Computed values

Within rSCAN, ordered Cs$_{0.5}$K$_{0.25}$Li$_{0.25}$Cl (P4mm) is found to have a CBM effective mass of 0.55 m₀.
Within DFT (LDA), a sheet of P is found to have an electron affinity of 4.61 eV.
Within rev-vdW-DF2, AlBP2 (P-62m) is found to have a ρ of 2.257 g/cm3, a mean nearest-neighbour (NN) spacing of 1.984 Å, a lattice parameter a of 6.223 Å and a mean first-shell distance at the P site of 1.907 Å.
Within LAK, cubic SnBaO$_3$ is found to have an average volume per atom of 14.5 Å^3/atom. In the lab, it shows a volume of 13.87 Å³/atom (diffraction).
Within PBE+SOC, rock-salt ZrN (Fm-3m) is found to have a near-Fermi-level density of states (DOS, window half-width ≈ 0.2 eV) of 0.337 states/eV per atom and an average Fermi velocity of 10.06 10⁵ m/s.
A sheet of Ge3S5Se was studied in DFT-PBE (remark: doubtful), where its electron affinity equals 5.66 eV.
A two-dimensional structure of W$_2$TaS$_5$Se was studied in DFT-PBEsol (remark: doubtful), where its work function φ equals 5.59 eV.
Within DFT-r2SCAN, Zn$_7$S$_4$Se$_3$ (R3m) ((0001) biaxial strain, ε = -0.8%) is found to have a directional harmonic mean hole mass ⟨1/m$_h$*⟩⁻¹ of 0.424 m₀, a total energy per atom referenced to zero strain of 1.355 meV per atom and a mean in-plane stress σ$_∥$ (positive = tensile) of -1.194 GPa.
WHfO$_4$ (P2$_1$/c) (+0.5% [010] uniaxial strain) was studied in DFT (LDA), where its largest Hf–ligand distance in the first coordination shell equals 2.125 Å and its mean transverse normal strain equals -0.222 %.
phenacite-type Ge$_3$N$_4$ was studied in TPSS (remark: doubtful: it includes the strain energy of another functional's geometry), where its formation enthalpy equals 0.03 eV/atom. As measured, Ge3N4 (phase not stated) has a formation enthalpy of -0.0917 eV/atom (298 K).
Within WC, a two-dimensional structure of ZnSnSeTe (remark: doubtful) is found to have a work function φ of 4.83 eV.
Within DFT-PBE, V$_2$ZnO$_6$ (C2) ((001) biaxial strain, ε = +1.5%) (remark: doubtful: it includes the strain energy of another functional's geometry) is found to have a total energy per atom referenced to zero strain of -2.489 meV per atom.